* RuSi4P4 [P1], Sb substituting for P (site 2 of 4), 1 in 16: PBEsol (remark: doubtful: the cell isn't fully relaxed) calculated widest gap near the Fermi level 1.290 eV, calculated gap between filled and empty levels 1.290 eV; vs measured: undoped RuSi4P4 (P1): optical gap = 1.9 eV (at an unstated temperature, by diffuse reflectance)